First-principles data

Fe4Ga3AlO12 (space group Pm) by r²SCAN+U -> ΔEf -2.06 eV/atom
NaCuSe (space group P6_3/mmc, No. 194) by DD-r²SCANH with spin-orbit coupling -> theoretical band gap 1.26 eV
Na2Li3Ta5S10 (space group R3m, No. 160) by r2SCAN -> volume per atom 16.5 Å³ per atom
Cs2SrBr2Cl2 (space group I2_12_12_1, No. 24) by r²SCAN+rVV10 -> density ρ 3.84 g cm⁻³, energy above the lowest-energy combination of other phases 87 meV/atom, atomization energy per atom 3.65 eV/atom
CeCu2Ge2 (space group I4/mmm, No. 139) by PBE -> density ρ 7.74 g cm⁻³, energy above the lowest-energy combination of other phases -70 meV/atom, atomization energy per atom 4.28 eV/atom, electronic DOS g(EF) 1.15 per eV per atom
Ra2BiO3I (space group R-3) by HSE06 -> theoretical minimum direct band gap 4.79 eV
Ta6Nb4W2Au3(010) (space group Cmmm, No. 65) by r2SCAN -> E_surf 2.46 J/m2
ScCoGa (space group Pnma) by PBE -> magnetic moment 0.00 μB per atom
α-titanium nitride bromide by r²SCAN+rVV10 -> density ρ 4.31 g cm⁻³, atomization energy per atom 5.37 eV/atom
Ag3VO4 (space group P1) by r2SCAN -> magnetic moment 0.00 μB per atom
Sr2AuSb (space group Fm-3m, No. 225) by PBE -> volume per atom 31.0 Å³ per atom
KCuAu2S2 (space group C2/m, No. 12) by r2SCAN -> volume per atom 25.6 Å³ per atom
KPtPb2 (space group R-3m, No. 166) by r²SCAN+rVV10 -> magnetic moment 0.00 μB per atom
RbCa(O2)3 (space group Pm-3, No. 200) by r2SCAN -> theoretical minimum direct band gap 0.91 eV
Cs2InCrCl6 (space group Fm-3m) by r²SCAN+U -> volume per atom 30.2 Å³ per atom
HgNb2S4 (space group R-3m, No. 166) by r²SCAN+rVV10 -> volume per atom 20.7 Å³ per atom
Ba5Bi3 (space group P6_3/mcm, No. 193) by r2SCAN -> volume per atom 45.2 Å³ per atom
Y2Cr2O7 (space group Fd-3m, No. 227) by r2SCAN -> magnetic moment 0.36 μB per atom
potassium peroxide (space group Cmce, No. 64), without spin polarization by r2SCAN -> volume per atom 18.8 Å³ per atom [experimental value: K2O2 (Cmce): volume = 19.10 Å³/atom (diffraction)]
indium phosphide by HSE06 -> theoretical band gap 1.42 eV [experimental value: band gap = 1.35 eV (300 K)]
Fe6O7 (space group R3, No. 146) by r²SCAN+U -> ΔEf -1.48 eV/atom
Li4Ni3ScO8 (space group R-3m, No. 166) by r2SCAN -> magnetic moment 0.19 μB per atom
MnWF6 (space group R-3, No. 148) by r²SCAN+U -> energy above the lowest-energy combination of other phases -59 meV/atom
Na2BF3(BF4)2 (space group P1) by r²SCAN, under hydrostatic pressure -> bulk modulus B under hydrostatic conditions 16 GPa